1. TiWGe2Si2 (space group F222): rev-vdW-DF2 (remark: doubtful: it includes the strain energy of another functional's geometry) formation energy from the elements -0.14 eV/atom
2. Ga3Al3AsP5 (space group Cm): DFT-r2SCAN (remark: doubtful: it includes the strain energy of another functional's geometry) formation energy from the elements -0.61 eV/atom
3. Ca3Si8Sr (space group C222, #21): PBE+D3(BJ) (remark: doubtful: it includes the strain energy of another functional's geometry) formation energy from the elements -0.42 eV/atom
4. Al5N6Y (space group C2/m, #12): DFT-PBE formation energy from the elements -1.11 eV/atom
5. Fe2CoPd (space group Pmma): PET-OMat-S (machine-learned potential) formation energy from the elements -0.03 eV/atom
6. YScN2 (space group Pmmn): PET-MAD-S 1.6 (machine-learned potential) formation energy from the elements -2.06 eV/atom
7. HfGeO4 (space group Ima2): DFT-PBE formation energy from the elements -2.44 eV/atom
8. GeO8SnTi2 (space group Immm, #71): DFT-PBEsol formation energy from the elements -2.44 eV/atom
9. C4NbTa2Ti (space group Cmmm, #65): PET-MAD-S 1.6 (machine-learned potential) formation energy from the elements -0.83 eV/atom
10. MnSTe (space group Pca21): MACE-MPA-0 (machine-learned potential) formation energy from the elements -0.31 eV/atom
11. HfPb2Si3N8 (space group C2): DFT-PBEsol (remark: doubtful) formation energy from the elements -0.46 eV/atom
12. Al4As3Sb (space group P-43m, #215): DFT-r2SCAN formation energy from the elements -0.51 eV/atom
13. FSbSe2Sr (space group P4/nmm, #129): r²SCAN+D3(BJ) formation energy from the elements -1.92 eV/atom
14. GeI2Y2 (space group R-3m, #166), nanosheet, 1 layer: PET-OMAD-S (machine-learned potential) (remark: doubtful: it includes the strain energy of another functional's geometry) formation energy from the elements -1.37 eV/atom
15. TiGe2O6 (space group C2): SevenNet-0 (machine-learned potential) formation energy from the elements -2.13 eV/atom
16. As2In3Sb (space group Cmc2_1, #36): DFT-r2SCAN (remark: doubtful: it includes the strain energy of another functional's geometry) formation energy from the elements -0.33 eV/atom
17. TiSiO4 (titanium orthosilicate) (space group Cmmm, #65): revPBE (remark: doubtful: it includes the strain energy of another functional's geometry) formation energy from the elements -2.52 eV/atom
18. As3Ge4P3Si2, nanosheet: DFT-PBE formation energy from the elements -0.06 eV/atom
19. Pb2W (space group P6_222, #180): DFT (LDA) (remark: doubtful: it includes the strain energy of another functional's geometry) formation energy from the elements 1.08 eV/atom
20. Ge2N8SiZr3 (space group C2, #5): PET-OMat-S+D3(BJ) (machine-learned potential) formation energy from the elements -0.94 eV/atom
21. AuCuIn8 (space group C222, #21): AM05 (remark: doubtful: it includes the strain energy of another functional's geometry) formation energy from the elements -0.01 eV/atom
22. BiS3Sc3Se2Te, nanosheet: MACE-MPA-0 (machine-learned potential) formation energy from the elements -1.34 eV/atom
23. Zr3N4 (trizirconium tetranitride) (space group I-43d, #220): DFT-r2SCAN formation energy from the elements -1.59 eV/atom
24. As2Si4V3 (space group C222, #21): PET-MAD-S 1.6 (machine-learned potential) formation energy from the elements -0.28 eV/atom
25. GeO4Sn (space group C2, #5): SevenNet-l3i5 (machine-learned potential) formation energy from the elements -1.44 eV/atom
26. C2LiMo (space group R-3m, #166): DFT-r2SCAN formation energy from the elements 0.50 eV/atom
27. AsF6KRb2 (space group Fm-3m, #225): DFT-PBEsol formation energy from the elements -2.51 eV/atom
28. CGeSi2 (space group P6_3mc, #186): AM05 (remark: doubtful: it includes the strain energy of another functional's geometry) formation energy from the elements 0.35 eV/atom
29. rhombohedral diindium trioxide: PBE+D3 (remark: doubtful: it includes the strain energy of another functional's geometry) formation energy from the elements -1.59 eV/atom [experiment: formation enthalpy = -925.92 kJ/mol (α, 298 K)]
30. C54-titanium disilicide: DFT-PBE formation energy from the elements -0.56 eV/atom [experiment: formation enthalpy = -0.59 eV per atom (give or take 0.029, by high-temperature calorimetry)]
31. copper(II) aluminate spinel: DFT-PBE (remark: doubtful: it includes the strain energy of another functional's geometry) formation energy from the elements -2.33 eV/atom [experiment: formation enthalpy = -1824 kJ/mol (powder, DSC of the reaction with CO)]
32. Au5CuNi6 (space group Pmm2, #25): DFT (LDA) (remark: doubtful: it includes the strain energy of another functional's geometry) formation energy from the elements 0.27 eV/atom